Simulation summary

Calculations on monoclinic In₂ZnGeN₄ in Pm (using the In₂ZnSnN₄ cell parameters) with HSE yield a calculated smallest valence-to-conduction band gap at the same k-point of 0.768 eV.
With vdW-DF3-opt1, we obtain for rhombohedral In₄AlAs₄Sb in R3m a mean atomic volume of 29 Å3/atom.
With PET-OMAD-S (machine-learned potential), we obtain for tetragonal SrCa₂Al in P4mm a bulk elastic modulus of 21 GPa.
With r²SCAN, we obtain for monoclinic Rb₂NaInI₄ in P2/m (+1.5% equibiaxial strain in (100)) a mean atomic volume of 45 Å3/atom.
Calculations on hexagonal Hf₄ZnInN₂ in P6̄m2 with HSE yield a mean atomic volume of 16 Å3/atom.
Calculations on monoclinic Mg₂ZnC₃N₆ in C2/m with r²SCAN yield a lattice thermal conductivity (κxx + κyy + κzz)/3 at 300 K of 7.399 W/m·K.
Calculations on tetragonal Sc₄AgZn in P4/mmm with GGA-PBEsol yield a bulk elastic modulus of 71 GPa.
With PET-OMat-S (machine-learned potential), we obtain for rhombohedral AgScO₂ in R3̄m a mean atomic volume of 17 Å3/atom.
Calculations on RbTlO2 in R-3m with GGA-PBEsol yield a ρ_calc of 8.023 g/cm3, a mean distance to the closest neighbouring atom of 2.456 Å, an a-axis length of 3.484 Å, a lattice constant c of 19.01 Å and a mean distance between the thallium site and the 6 closest atoms of 2.332 Å. In experiments on it, a = 3.46, c = 19.1 Å (α-NaFeO2 type).
Calculations on Ni2CuAl4 in I4/mmm with SevenNet-l3i5 (machine-learned potential) yield a G_VRH of 48.36 GPa, an isotropic Young's modulus in the Voigt–Reuss–Hill (VRH) scheme of 130.4 GPa, a stiffness matrix element C11 of 175.8 GPa, a stiffness matrix element C12 of 127.7 GPa, a stiffness matrix element C13 of 123.9 GPa and a stiffness matrix element C33 of 188.5 GPa.
With GGA-PBEsol, we obtain for tetragonal PbTiO3 in P4mm (+3% biaxial strain in the (110) plane) a calculated bandgap of 1.7 eV.
Calculations on AgPN2 in I-42d with DFT-LDA yield an average electron effective mass of 0.50 m0.
Calculations on tetragonal SrPb₂Bi in P4/mmm (-0.8% equibiaxial strain in (110)) with PET-OMat-S (machine-learned potential) yield an E_strained − E_unstrained of 0.688 meV atom⁻¹ and a ⟨σ∥⟩ (tension positive) of -0.428 GPa.
Calculations on tetragonal cadmium diarsenide in I4₁22 with HSE yield a calculated bandgap of 1.0 eV. When CdAs2 (I4122) is measured, the band gap is 1.0 eV (298 K).
Calculations on hexagonal La₂NiCuGe₂ in P6̄m2 with LAK yield a mean atomic volume of 23 Å3/atom.
With vdW-DF-cx, we obtain for tetragonal Au₂Sn in P4/nmm (remark: doubtful: it includes the strain energy of another functional's geometry) an E_f of -0.1 eV per atom.
With DFT-LDA, we obtain for tetragonal NaGaSe₂ in I4̄2d an average electron effective mass of 0.19 m0.
Calculations on monoclinic Ba₂SrPbS₄ in P2/m with LDA (VWN) yield a calculated bandgap of 2.1 eV.
Calculations on tetragonal In₂GaP₂As in I4̄m2 with PET-MAD-S 1.6+D3(BJ) (machine-learned potential) yield a mean atomic volume of 24 Å3/atom.
Calculations on rhombohedral PbSnSeTe in R3̄m with r²SCAN yield a minimum optical phonon frequency ω_min at the Γ point (imaginary modes negative) of -39.36 cm^-1.
With GGA-PBEsol, we obtain for Mg3NbIr4 in P4/mmm a room-temperature resistivity of 5 μΩ-cm.
Calculations on monoclinic NbW₄Mo in C2/m (uniaxial strain ε = +3% along [010]) with MACE-MPA-0 (machine-learned potential) (remark: without LO-TO splitting) yield an ω_max(Γ) of 255 cm^-1.
Calculations on rhombohedral InGa₅AlSb₇ in R3m with PET-OMat-S (machine-learned potential) yield a bulk elastic modulus of 43 GPa.
With GGA-PBEsol, we obtain for CuCd2GaSe4 in I-4 an E_f of -0.5 eV per atom.
Calculations on AsSeCl in C2/m (at 1 GPa) with HSE06+D3(BJ) yield a calculated smallest valence-to-conduction band gap at the same k-point of 1.757 eV.
With GGA-PBEsol, we obtain for rhombohedral CaLa₂ZrO₆ in R3̄ a Debye temperature (elastic) of 423.4 K.
Calculations on cubic V₂MoCr in F4̄3m (+3% biaxial strain parallel to (001), zero out-of-plane strain) with r²SCAN (remark: without LO-TO splitting) yield an ω_max(Γ) of 284 cm^-1.
With MACE-MPA-0 (machine-learned potential), we obtain for tetragonal EuY₂O₄I in P4/mmm (remark: without LO-TO splitting) an ω_max(Γ) of 483 cm^-1.
Calculations on hexagonal NbPt₃ in P6₃/mmc with MACE-MPA-0 (machine-learned potential) yield a mean atomic volume of 16 Å3/atom. As measured, NbPt3 (P21/m) has a volume of 15.35 Å³/atom (diffraction).
Calculations on orthorhombic BeZn₄SeTe₄ in Imm2 (+0.5% equibiaxial strain in (100)) with GGA-PBEsol yield a mean atomic volume of 26 Å3/atom.
Calculations on trigonal Ga₃AlAs₂Sb₂ in P3m1 (-3% biaxial strain parallel to (112̄0), zero out-of-plane strain) with PET-MAD-S 1.6 (machine-learned potential) yield a minimum optical phonon frequency ω_min at the Γ point (imaginary modes negative) of 39.92 cm^-1.
With PET-OMAD-S+D3(BJ) (machine-learned potential), we obtain for Ca5Se4Te in I4/m an E_f of -2.0 eV per atom.